DFT results

Q: What does PBE+D3(BJ) give for Al6S3Se2Te (Cm, No. 8) (remark: doubtful)?
A: The mean electron mass is 0.46 electron masses.

Task: estimate the WC result for AlIn2Ga3N6 (Cm) (+1.5% uniaxial strain along [100], other dimensions held).
Answer: mean electron mass 0.11 electron masses

Q: What does DFT (PBE) give for Al4CdMgO8 (F-43m, No. 216)?
A: The mean electron mass is 0.33 electron masses.

Q: What does DFT (LDA) give for Ge2SbScTe5 (P3m1, No. 156)?
A: The mean electron mass is 0.29 electron masses.

Task: estimate the rVV10 result for SbBN2 (C2/m) (+1.2% biaxial strain in the (100) plane) (remark: doubtful: the gap is so narrow that the bands may be inverted).
Answer: mean electron mass 0.51 electron masses

Q: What does SCC-DFTB (tight binding) give for Si (I-43m) (at 1 GPa)?
A: The mean electron mass is 0.66 electron masses.
Experimentally, Si (Fd-3m) at ambient pressure has an electron mass of 0.191 mₑ (the transverse mass).

Task: estimate the DFT (PBE) result for ZrMoO5 (Pm) (+1% biaxial strain in the (010) plane, other dimensions held) (remark: doubtful: the k-points may have missed a band edge, or a crossing of bands).
Answer: mean electron mass 0.75 electron masses

Q: What does DFT (PBE) give for Pb2HfTiO6 (Imm2) (remark: doubtful)?
A: The mean electron mass is 0.96 electron masses.

Task: estimate the PBE+U result for GaO3Y (R3c, No. 161).
Answer: mean electron mass 0.44 electron masses

Q: What does DFT (PBE) give for I6LiNa2Sb (P4/m, No. 83) (remark: doubtful: the gap is so narrow that the bands may be inverted)?
A: The mean electron mass is 0.07 electron masses.

Task: estimate the LDA (VWN) result for BaHI (P4/nmm, No. 129).
Answer: mean electron mass 0.45 electron masses

Task: estimate the DFT (LDA) result for K2Se5Sn2 (C2/c, No. 15) (at a pressure of 4.5 GPa).
Answer: mean electron mass 0.33 electron masses